As measured, Y2Pd2Pb (P4/mbm) has a volume of 21.95 Å³/atom (diffraction).
Task: estimate the PET-OMat-S (machine-learned potential) result for Y2Pd2Pb in P4/mbm.
Answer: average volume per atom 22.9 Å3/atom